Calculated properties

HSE06 gives Be7Si2O11 [Pna21] a calculated E_g^dir of 8.29 eV.
r2SCAN+rVV10 predicts that rhombohedral B2O2S [R-3c] has a calculated E_g^dir of 4.69 eV.
HSE06+D3 predicts that monoclinic SnScSbS5 [P2_1/m] has a calculated E_g^dir of 1.38 eV and a volumetric mass density of 4.13 g/cm3.
r2SCAN+rVV10 gives monoclinic Ru2P2Se [P2_1/c] a calculated E_g^dir of 0.31 eV.
HSE06 gives LiScGaZr2N5 [P3m1] a calculated E_g^dir of 2.55 eV and a calculated band gap in the presence of spin-orbit coupling of 1.86 eV.
r2SCAN gives triclinic Os2RaO6 [P-1] a calculated E_g^dir of 0.47 eV.
HSE06 gives Li2HfTeO6 [R3] a calculated E_g^dir of 5.55 eV and a calculated band gap in the presence of spin-orbit coupling of 5.15 eV. In the lab, Li2HfTeO6 (R3) shows a band gap of 3.98 eV (powder).
r2SCANh predicts that CdMn3S4 [P3m1] has a calculated E_g^dir of 3.06 eV, a volumetric mass density of 3.70 g/cm3 and an E_hull (compound itself excluded from the hull) of 9 meV per atom.
r2SCAN gives orthorhombic InAuSrO4 [Pnna] a calculated E_g^dir of 1.91 eV.
r2SCAN+rVV10 gives orthorhombic Ga2PdS4 [Pnnm] (ISPIN = 1) a calculated E_g^dir of 1.89 eV.
r2SCAN gives monoclinic HfLa2O4 [Cm] a calculated E_g^dir of 0.26 eV.
r2SCAN+rVV10 gives Cd3SnP2S2 [P-4m2] a calculated E_g^dir of 0.86 eV.
r2SCAN gives zircon-type VScO4 [I4_1/amd] a calculated E_g^dir of 3.02 eV. In the lab, it shows an optical gap of 3.49 eV (77 K, lowest band of the luminescence excitation spectrum).
r2SCAN+U+rVV10 gives triclinic NiSb3O6 [P-1] a calculated E_g^dir of 1.60 eV.
HSE06 predicts that hexagonal Mo2MgCaN4 [P6_3/mmc] has a calculated E_g^dir of 1.95 eV.
r2SCAN gives ScAsO4 [I41/a] a calculated E_g^dir of 4.46 eV.
r2SCAN predicts that Au2Hf2O5 [C2/m] has a calculated E_g^dir of 2.89 eV.
HSE06 predicts that orthorhombic ReO2 [Pbcn] has a calculated E_g^dir of 1.49 eV.
r2SCAN+U predicts that cubic MoFe3O6 [Ia-3] has a calculated E_g^dir of 1.49 eV.
r2SCAN+rVV10 gives HgBe4Se5 [Cc] a calculated E_g^dir of 2.78 eV.
HSE06 gives TiGeMoO6 [P-1] a calculated E_g^dir of 1.55 eV and a volumetric mass density of 5.71 g/cm3.
HSE06 predicts that tetragonal OsAlO4 [I4_1md] has a calculated E_g^dir of 1.37 eV.
PBE0 predicts that α-B2O3 [P3121] has a calculated E_g^dir of 9.44 eV and a volumetric mass density of 2.44 g/cm3. Experimentally, B2O3 (P3121) has a density of 2.56 g/cm³ (B2O3-I (hexagonal)).
r2SCAN+U predicts that trigonal Rh2Ga3FeCu4O11 [P3m1] has a calculated E_g^dir of 0.84 eV.
r2SCAN+U predicts that tetragonal VOsO4 [I4_1md] has a calculated E_g^dir of 0.48 eV.
r2SCAN+U predicts that rhombohedral V2Mg3O5 [R-3m] has a calculated E_g^dir of 2.55 eV.
HSE06 predicts that CsSc3In3(NO2)F20 [P-1] has a calculated E_g^dir of 5.48 eV.
r2SCAN+U gives triclinic V2Fe3CoO10 [P1] a calculated E_g^dir of 1.10 eV.
HSE06+D3 gives triclinic HfSbSiSe6 [P-1] a calculated E_g^dir of 1.61 eV and a volumetric mass density of 5.88 g/cm3.
HSE06 predicts that tetragonal RbKAgO4N [P4] has a calculated E_g^dir of 2.25 eV.
HSE06 predicts that monoclinic RuSr3O5 [C2/c] has a calculated E_g^dir of 1.97 eV and a volumetric mass density of 5.63 g/cm3.
HSE06 predicts that tetragonal NbBO4 [I4_1/amd] has a calculated E_g^dir of 4.27 eV.